Computed values

compound  symmetry  system  method  result  lab value
orthorhombic PdNiSi<sub>2</sub>(100) surface  Pmn2<sub>1</sub>  film 6.8 angstroms in thickness  GGA-PBEsol  γ<sub>surf</sub> 1.8 J/m^2  -
rhombohedral ScAlO<sub>3</sub>  R3c  -  rigid-ion Morse (force field)  average volume per atom 10 Å³/atom  ScAlO3 (Pnma): volume = 9.30 Å³/atom (283 K, diffraction)
tetragonal WIrO<sub>4</sub>(100) surface  P-42<sub>1</sub>m  film 6.9 angstroms in thickness  DFT-LDA  WF 5.5 eV  -
rhombohedral MgNiO<sub>2</sub>(11-20) surface  R-3m  film 7.5 angstroms in thickness  DFT-LDA  net magnetic moment μ 0.4 μ_B/atom  -
tetragonal ordered In<sub>0.8</sub>Al<sub>0.2</sub>As<sub>0.8</sub>Sb<sub>0.2</sub>  I-4  -  PET-OMAD-S (machine-learned potential)  B<sub>0</sub> 53 GPa  -
orthorhombic Al<sub>2</sub>CO(010) surface  Ima2  film 7.8 angstroms in thickness  HSE  theoretical band gap E<sub>g</sub> 1.5 eV  -
rutile VO<sub>2</sub>(100) surface  -  film 4.5 angstroms in thickness  GGA-PBE  DOS within ~0.2 eV of E<sub>F</sub> 0.964 states/eV per atom  -
In3GaAs2Sb2  R3m  neutral In vacancy (next to 3 As and 1 Sb), 32-atom cell, from the pure elements  MACE-MPA-0 (machine-learned potential)  formation energy 1.6 eV  -